Benchmark for NiSb2O6 (P42/mnm)

Lattice constant c: calculated: HSE 9.22 Å | measured: 9.18 Å (trirutile); 9.219 Å (trirutile); 9.223 Å (tetragonal trirutile, powder X-ray diffraction); 9.198 Å (50 K, neutron powder diffraction)
Lattice constant a: calculated: HSE 4.656 Å | measured: 4.641 Å (trirutile); 4.63 Å (trirutile)